First-principles data

Within r2SCAN, monoclinic GeSiTi2 (C2/m) (under biaxial strain of +0.5% in the (100) plane) is found to have an a-axis length of 8.398 Å, a length of lattice vector b of 3.667 Å, a cell length c of 8.963 Å, a crystallographic density Dx of 5.313 g/cc, an average nearest-neighbor distance of 2.617 Å and a shortest center-to-vertex distance in the Ge coordination polyhedron of 2.624 Å.
Within r2SCAN+D3(BJ), tetragonal F4Xe (I4/m) (at a pressure of 2 GPa) is found to have a lowest zone-center optical phonon frequency (negative if imaginary) of 167.7 cm⁻¹.
Within PET-OMat-S (machine-learned potential), RbTlCu2H4 (F-43m) is found to have a cell volume per atom of 14 Å^3/atom.
Within PBEsol, cubic IrPt7 (Fm-3m) is found to have a heat of formation of 0.0 eV/atom.
CuZn2AlTe4 (C2) was studied in optB86b-vdW (remark: doubtful: it includes the strain energy of another functional's geometry), where its ΔE relative to the I-42m configuration equals 0.709 meV atom⁻¹.
orthorhombic Pd2V (Immm) was studied in PBEsol, where its density of states within about 0.2 eV of the Fermi energy equals 0.814 states/eV per atom and its mean Fermi speed equals 4.071 10⁵ m/s.
Within r2SCAN, SrCrF4 (I4/mcm) (spins ferromagnetic) is found to have a maximum site-projected spin moment of 3.731 μ_B.
Hf4AuGeC2 (P-6m2) (-1.5% biaxial strain in the (0001) plane) was studied in PBEsol, where its cell volume per atom equals 15 Å^3/atom.
cubic Mn2O3 (Ia-3) was studied in r2SCAN, where its cell volume per atom equals 10 Å^3/atom. Measurements on Mn2O3 (Ia-3) find a volume of 10.44 Å³/atom (diffraction).
Within BLYP+D3(BJ), hexagonal NaPRb2 (P63/mmc) (remark: without LO-TO splitting) is found to have a highest Γ-point phonon frequency of 192 cm⁻¹.
tetragonal GaMg3Pt4 (P4/mmm) was studied in PBEsol (remark: without LO-TO splitting), where its highest Γ-point phonon frequency equals 318 cm⁻¹.
rhombohedral Cd2Se3Te2Zn3 (R3m) (at a pressure of 0.5 GPa) was studied in SOGGA, where its cell volume per atom equals 26 Å^3/atom.
SrZn4Sb4 (I4/m) was studied in PBEsol, where its heat of formation equals -0.1 eV/atom.
monoclinic PtS10Sn4 (C2/m) was studied in rev-vdW-DF2, where its electron effective mass m* equals 0.51 m_e.
Within PBEsol, orthorhombic AgCd2MgTe4 (Ama2) is found to have a heat of formation of -0.3 eV/atom.
Within LDA, rhombohedral AuN4Sr8 (R-3m) (remark: doubtful: it includes the strain energy of another functional's geometry) is found to have a heat of formation of -0.9 eV/atom.
Within r2SCAN+rVV10, monoclinic Bi3CrS2Se6 (C2/m) is found to have a net spin moment of 0.2 μ_B/atom.
Within r2SCAN+rVV10, triclinic C12H14MnN4O14 (P-1) (at a pressure of 1.5 GPa) is found to have an a-axis length of 7.019 Å, a length of lattice vector b of 7.639 Å, a cell length c of 8.177 Å, a crystallographic density Dx of 2.106 g/cc, an average nearest-neighbor distance of 1.163 Å and a shortest center-to-vertex distance in the Mn coordination polyhedron of 2.007 Å.
Within MACE-MPA-0 (machine-learned potential), hexagonal CuGeNi6 (P-6m2) is found to have a heat of formation of -0.1 eV/atom.
Within MACE-MPA-0 (machine-learned potential), trigonal CdHg2MgSe4 (P3m1) is found to have a heat of formation of -0.6 eV/atom.
ZnH12TeO9 (R3) (at 3 GPa) was studied in HSE06+BSE, where its binding energy E_bind of the lowest momentum-direct exciton equals 1.861 eV, its energy of the first bright exciton equals 4.072 eV and its n_BSE(589 nm) equals 1.731.
Ba3Mg4Zn2Sb6 (P31m) was studied in TM, where its calculated bandgap energy equals 0.7 eV.
tetragonal La3N3Ni (P4/mmm) was studied in HSE06, where its C33 equals 272.2 GPa, its C44 equals 38.76 GPa, its Hill-averaged Poisson ratio equals 0.298, its vL (polycrystal) equals 5.412 km s⁻¹, its polycrystalline shear wave velocity equals 2.904 km s⁻¹ and its θD^el equals 372.3 K.
Within PBEsol, orthorhombic Ag2AlTe4Zn (Fmm2) is found to have a density of states within about 0.4 eV of the Fermi energy of 0.414 states/eV per atom and a ΔE relative to the I-4 configuration of -0.946 meV atom⁻¹.